Simulation summary

At the DFT (r2SCAN) level, a Li atom occupying a Ni lattice site in wolframite-type nickel molybdate (1 in 4) (remark: not the ground state) shows a theoretical max. energy gap near E_F of 1.298 eV and a theoretical energy gap between occupied and unoccupied states of 0.000 eV. Experiment gives undoped NiMoO4 (P2/c) a band gap of 1.7 eV (polycrystal, 295 K, optical reflectance edge).

At the B1WC level, Bi substituting for As (6-fold site) in Zn4As2Se (space group Cmcm) (1 in 8) shows a theoretical max. energy gap near E_F of 0.726 eV and a theoretical energy gap between occupied and unoccupied states of 0.726 eV.

According to DD-RSH-CAM, a La atom occupying an Y lattice site (8-fold site) in orthorhombic yttrium tantalum oxide Y3TaO7 (space group Cmcm) (1 in 12) has a theoretical max. energy gap near E_F of 6.577 eV and a theoretical energy gap between occupied and unoccupied states of 6.577 eV.

According to r²SCAN+rVV10, a Te atom occupying a S lattice site (next to 3 Cd and 3 Pb) in trigonal lead cadmium sulfide Pb2CdS3 (space group P-3m1) (1 in 27) has a theoretical max. energy gap near E_F of 0.939 eV and a theoretical energy gap between occupied and unoccupied states of 0.939 eV.

According to hybrid DFT (HSE06), a neutral vacant S site (site 2 of 3) in monoclinic calcium sulfide Ca6S5 (space group C2/m) (33-atom cell) has a theoretical max. energy gap near E_F of 1.991 eV and a theoretical energy gap between occupied and unoccupied states of 0.736 eV.

According to DD-r²SCANH, a neutral vacant Ti site in trigonal zinc hexafluorotitanate (ZnTiF6) (space group P-31c) (48-atom cell) (remark: doubtful) has a theoretical max. energy gap near E_F of 5.975 eV.

At the hybrid DFT (HSE06) level, monoclinic Mg2Pb5S4Se3 (space group Cm) shows a theoretical max. energy gap near E_F of 0.814 eV and a theoretical energy gap between occupied and unoccupied states of 0.814 eV.

At the WC level, a neutral vacant N site (site 5 of 6) in monoclinic potassium cadmium nitride K2CdN12 (space group C2/m) (45-atom cell) shows a theoretical max. energy gap near E_F of 2.409 eV and a theoretical energy gap between occupied and unoccupied states of 0.376 eV.

At the hybrid DFT (HSE06) level, monoclinic Al6P4AsSb (space group Pm) shows a theoretical max. energy gap near E_F of 1.246 eV and a theoretical energy gap between occupied and unoccupied states of 1.246 eV.

According to hybrid DFT (HSE06), Ge7Si (space group P21/m) has a theoretical max. energy gap near E_F of 0.557 eV and a theoretical energy gap between occupied and unoccupied states of 0.557 eV.

According to hybrid DFT (HSE06), Pt substituting for Cu in MgCu2SiS4 (space group Pmn21) (25% Pt) has a theoretical max. energy gap near E_F of 2.323 eV and a theoretical energy gap between occupied and unoccupied states of 0.000 eV. In experiments on undoped MgCu2SiS4 (orthorhombic, Pmn21), the band gap is 3.2 eV.

At the DD-r²SCANH level, a S atom occupying an O lattice site (site 2 of 4) in orthorhombic scandium aluminum oxide Sc3AlO6 (space group Cmc21) (8.33% S) shows a theoretical max. energy gap near E_F of 6.176 eV and a theoretical energy gap between occupied and unoccupied states of 6.176 eV.

At the TASK level, rhombohedral SrLaAsS (space group R3m) shows a theoretical max. energy gap near E_F of 1.723 eV and a theoretical energy gap between occupied and unoccupied states of 1.723 eV.

At the DD-RSH-CAM level, a neutral vacant N site (next to 2 Ga and 2 In) in orthorhombic indium gallium nitride InGa3N4 (space group Pmm2) (32-atom cell) (remark: doubtful: the moment doesn't fit the electron count, so bands are partly filled on this k-mesh) shows a theoretical max. energy gap near E_F of 2.231 eV, a theoretical energy gap between occupied and unoccupied states of 0.000 eV, a cell spin magnetic moment of 0.750 μ_B and a largest on-site spin moment of 0.041 μ_B. In the lab, InGa3N4 (alloy, P63mc) shows a band gap of 2.55 eV (film, 105 nm, 295 K, optical transmission).

According to DFT-PBEsol, a Zn atom occupying an Al lattice site (site 1 of 2) in orthorhombic indium gallium aluminum antimonide In2GaAl3Sb6 (space group Pmm2) (1 in 6) has a theoretical max. energy gap near E_F of 0.404 eV and a theoretical energy gap between occupied and unoccupied states of 0.000 eV.

According to HSE06+D3(BJ), 2H-tungsten diselenide has a theoretical max. energy gap near E_F of 1.217 eV and a theoretical energy gap between occupied and unoccupied states of 1.217 eV. In experiments on it, the band gap is 1.23 eV.

At the DFT (r2SCAN) level, a neutral vacant Si site (3-fold site) in tetragonal Si5C3 (space group I-42m) (40-atom cell) (remark: doubtful: a label or description may not fit the structure that was computed) shows a theoretical max. energy gap near E_F of 0.585 eV and a theoretical energy gap between occupied and unoccupied states of 0.063 eV.

At the PBEsol+SOC level, a neutral vacant vanadium site in tetragonal niobium vanadium oxide NbVO5 (space group P4/nmm) (28-atom cell) (remark: doubtful) shows a theoretical max. energy gap near E_F of 1.053 eV.

At the hybrid DFT (HSE06) level, a Zn atom occupying an In lattice site in a sheet of InGeS3 (1 in 8) (remark: doubtful: the k-mesh, or the interpolation on it, may be too coarse) shows a theoretical max. energy gap near E_F of 2.252 eV.

According to HSEsol, rhombohedral indium gallium aluminum nitride InGa4AlN6 (space group R3) has a theoretical max. energy gap near E_F of 2.923 eV and a theoretical energy gap between occupied and unoccupied states of 2.923 eV.

At the HISS level, monoclinic BaTiAs2O8 (space group C2/m) shows a theoretical max. energy gap near E_F of 5.309 eV and a theoretical energy gap between occupied and unoccupied states of 5.309 eV.

At the hybrid DFT (HSE06) level, a neutral N vacancy (site 5 of 6) in Sc4InGaN6 (space group Pmm2) (24-atom cell) shows a theoretical max. energy gap near E_F of 0.822 eV and a theoretical energy gap between occupied and unoccupied states of 0.000 eV.

According to hybrid DFT (HSE06), neutral interstitial Cu in trigonal calcium magnesium sulfide CaMg2S3 (space group P-3m1) (24-atom cell) (remark: doubtful) has a theoretical max. energy gap near E_F of 3.414 eV, a cell spin magnetic moment of 0.500 μ_B and a largest on-site spin moment of 0.041 μ_B.

At the evGW0@r²SCAN level, O substituting for S in Ca2SCl2 (space group R-3m) (1 in 7) shows a theoretical max. energy gap near E_F of 6.567 eV and a theoretical energy gap between occupied and unoccupied states of 6.567 eV.